Computed values

r2SCAN+rVV10 predicts that RbTlIn2Br4 in P2/m has a heat of formation of -1.05 eV atom⁻¹.
r2SCAN shifted to the HSE06 gap predicts that CuLaSrS3 in Cmcm has a n (E ∥ a, λ = 589 nm) of 2.57, a b-axis refractive index at 589 nm of 2.47 and a c-axis refractive index at 589 nm of 2.57.
Experiment gives CuBiP2Se6 (P-31c) a band gap of 1.2 eV (powder, 295 K, diffuse reflectance). hybrid DFT (HSE06) gives CuBiP2Se6 in P-31c a computed minimum direct band gap of 1.75 eV, a computed band gap with SOC of 1.37 eV and a computed direct gap Eg,dir with spin-orbit coupling included of 1.39 eV.
r2SCAN+rVV10 predicts that C7H10F6O3 in P21 has an effective electron mass at 13° to the a* axis of 1.0 m_e, a b-axis electron effective mass of 1.5 m_e and an electron effective mass at 13° from the c axis of 2.5 m_e.
r2SCAN + SOC predicts that Fe2Pd8Zn in C2/m has a magnetocrystalline anisotropy constant of 0.73 MJ/m³, a magnetocrystalline anisotropy energy of 0.36 meV per magnetic atom, a magnetocrystalline anisotropy field μ₀H_A of 2.9 T, a hardness parameter κ of 1.52, a BH_max limit of 79 kJ/m³ and a spin magnetization μ₀M of 0.63 T.
r2SCAN+rVV10 predicts that Ba5GeBi2 in Pnma has an elastic constant C11 of 39.1 GPa, an elastic constant C12 of 15.3 GPa, an elastic constant C13 of 11.8 GPa, an elastic constant C22 of 51.7 GPa, an elastic constant C23 of 23.7 GPa and an elastic constant C33 of 40.9 GPa.
DFT (r2SCAN) predicts that Fe8Ge2B3 in Pmmn has an elastic constant C11 of 291 GPa, an elastic constant C12 of 138 GPa, an elastic constant C13 of 119 GPa, an elastic constant C22 of 358 GPa, an elastic constant C23 of 125 GPa and an elastic constant C33 of 274 GPa.
DFT (r2SCAN) predicts that Fe3RhAs8 in P2/m has a worst-axis ρ0λ of 180 ×10⁻¹⁶ Ω m² and a spin polarization P of the electric current of 11 %.